[MACE-MPA-0 (machine-learned potential)] BiRuO3 (#160) (remark: without LO-TO splitting): top zone-centre optical mode = 552 1/cm
[GGA-PBEsol] ceria (CeO2) (#225), (111) plane strained biaxially by -1% (remark: doubtful): m_e* = 3.22 m_0
[LDA] hcp Mg (P63/mmc), +1.5% biaxial strain in the (10-10) plane: DOS within ~0.2 eV of E_F = 0.423 states/eV per atom
[r²SCAN] cubic perovskite calcium zirconate, under 1.5 GPa pressure: length of lattice vector a = 4.103 Å, ρ = 4.311 g cm⁻³, mean nearest-neighbour (NN) spacing = 2.221 Å; vs experiment: CaZrO3 (Pm-3m) at ambient pressure: a = 4.02 Å (diffraction); CaZrO3 (perovskite type, Pnma) at ambient pressure: density 4.621 g/cm³ (X-ray cell volume)
[LAK] ordered In0.5Ga0.5As0.5Sb0.5 (#156), using the InGaPSb cell parameters: DOS within ~0.2 eV of E_F = 0.031 states/eV per atom
[GW (G0W0@PBE)] GeSi3 (R3m), at 1.5 GPa: calculated min. direct gap = 1.741 eV
[GGA-PBEsol] MgLa3 (#221) (remark: without LO-TO splitting): top zone-centre optical mode = 175 1/cm
[GGA-PBE] AlTaO4 (Cmc21), -3% uniaxial strain along [001] (remark: doubtful): m_e* = 2.27 m_0
[MACE-MPA-0 (machine-learned potential)] TiNbNO3 (#4): bulk modulus B = 166 GPa
[RPBE] BeZnSeTe (P3m1), -3% biaxial strain in the (0001) plane: calculated band gap E_g = 1.18 eV
[LDA] CdHg2Zn5Se8 (Pm): ρ = 6.402 g cm⁻³, mean nearest-neighbour (NN) spacing = 2.452 Å, length of lattice vector a = 7.075 Å, unit cell dimension b = 4.049 Å, c = 13.33 Å, conventional unit cell angle β = 90.05 deg
[GGA-PBE] Hf2N2S (P63/mmc): m_e* = 0.44 m_0
[HSE06@PBE] ordered In0.5Ga0.5AlO3 (#146): calculated min. direct gap = 5.116 eV
[r²SCAN] Ca2BiTaO6 (#123): volume per atom = 14.9 Å3/atom
[r²SCAN] Hf4TiC2N3 (#160), uniaxial strain ε = +0.75% along [0001]: DOS within ~0.2 eV of E_F = 0.247 states/eV per atom, strain energy = 0.930 meV/atom, uniaxial stress (tension positive) = 3.346 GPa
[WC] B3 zinc oxide: volume per atom = 11.8 Å3/atom; vs experiment: ZnO (P63mc): volume 11.80 Å³/atom (diffraction)
[SevenNet-0 (machine-learned potential)] Lu2GeSiO7 (#6): Voigt–Reuss–Hill shear modulus = 57.46 GPa, Young's modulus E in the Hill approximation = 145.8 GPa, VRH Poisson's ratio = 0.269, polycrystalline P-wave velocity = 5.257 km/s, aggregate shear-wave velocity V_S = 2.957 km/s, Debye temperature Θ_D from the average sound velocity = 417.4 K
[SevenNet-0 (machine-learned potential)] PtNiSi (#216) (remark: without LO-TO splitting): top zone-centre optical mode = 333 1/cm
[SCAN] AgSb2Au (Cmmm): DOS within ~0.2 eV of E_F = 0.371 states/eV per atom, mean magnitude of the group velocity on the Fermi surface = 12.59 10⁵ m/s
[GGA-PBE] ordered SnHf0.5Zr0.5O3 (#225): calculated min. direct gap = 1.743 eV
[GGA-PBEsol] Fe3Co4PtPd4 (#25): volume per atom = 12.7 Å3/atom
[PBE+D3(BJ)] In4P3As (Amm2): volume per atom = 26.5 Å3/atom
[SevenNet-0 (machine-learned potential)] Zn2SeTe (R3m), +3% uniaxial strain along [0001]: strain energy = 4.622 meV/atom, uniaxial stress (tension positive) = 1.878 GPa
[PET-OMat-S+D3(BJ) (machine-learned potential)] ordered In0.75Ga0.25Se0.75S0.25 (#156): lowest optical phonon frequency at Γ (imaginary shown as negative) = 18.08 1/cm
[rev-vdW-DF2] manganese(II) iodide (MnI2) (#12), uniaxial strain ∥ [010]: +3.6%, transverse dimensions constant (remark: doubtful): m_e* = 1.55 m_0
[rigid-ion Morse (force field)] strontium titanate (SrTiO3) (#127), (110) plane strained biaxially by -1.6%: volume per atom = 11.9 Å3/atom; vs experiment: unstrained SrTiO3 (Pm-3m): volume 11.91 Å³/atom (diffraction)
[HSE] Al3GaAs4 (P-43m), +4.5% biaxial strain in the (111) plane: calculated min. direct gap = 1.248 eV; vs experiment: unstrained Ga0.25Al0.75As (alloy, F-43m): smallest direct gap 2.42 eV (300 K, Schottky barrier photoresponse)
[revPBE] CsGaF4 (#119): m_e* = 0.72 m_0
[PET-OMAD-S (machine-learned potential)] ordered PbS0.5Se0.5 (#25) (remark: doubtful; without LO-TO splitting): top zone-centre optical mode = 89 1/cm
[PET-OMat-S (machine-learned potential)] Hg7S6Se (Imm2): E_f = -0.13 eV atom⁻¹
[optB88-vdW] δ-molybdenum mononitride (#186), (0001) plane strained biaxially by +2.25%: DOS within ~0.4 eV of E_F = 0.382 states/eV per atom
[r²SCAN] ordered Hf0.25Zr0.5Ti0.25O2 (#35): hole effective mass m_h* harmonically averaged over directions = 2.053 m_0